First-principles data

Ca2In2O5 [Ima2, orthorhombic] by HSE06 hybrid DFT → computed band gap 2.38 eV
samarium(III) oxide [Immm, orthorhombic] by HSE06 hybrid DFT (remark: 4f levels left out) → computed band gap 4.67 eV [measured: Sm2O3 (cubic, Ia-3): band gap 5.0 eV]
Bi2Sn2S5 [Pnma, orthorhombic] by HSE06 hybrid DFT → computed band gap 1.29 eV
PtVO4 [I41md] by r2SCAN meta-GGA → computed band gap 0.70 eV
ScIn(AsO4)2 [C2/m, monoclinic] by HSE06 hybrid DFT → computed band gap 4.64 eV
TlScZrSe5 [Cmcm, orthorhombic] by G0W0 with spin-orbit coupling → computed band gap 1.44 eV
Sc7Ag2Te2 [Imm2, orthorhombic] by HSE06 hybrid DFT → computed band gap 0.00 eV
Cu2SiTe2Se [Cmc21, orthorhombic] by HSE06 with spin-orbit coupling → computed band gap 0.95 eV
NbMo [Pm-3m, cubic], spin-restricted by r2SCAN meta-GGA → computed band gap 0.00 eV
Mg15RuSi16O48 [Cm] by HSE06 hybrid DFT → computed band gap 4.13 eV
Mg2CrIr5B2 [P4/mbm, tetragonal] by r2SCAN meta-GGA → computed band gap 0.00 eV
BeGeN2 [C222, orthorhombic] by r2SCAN meta-GGA → computed band gap 3.76 eV [measured: BeGeN2 (Pmc21): band gap 4.9 eV (powder, diffuse reflectance)]
kesterite-type Cu2ZnGeTe4, spin-restricted by HSE06 hybrid DFT → computed band gap 0.69 eV
ScIn3S6 [I41/amd] by DD-RSH-CAM with spin-orbit coupling → computed band gap 2.20 eV
La2SeF4 [R-3m, rhombohedral] by HSE06 hybrid DFT → computed band gap 4.26 eV
LiBiO2 [Ibam] by r²SCAN+rVV10 → computed band gap 2.56 eV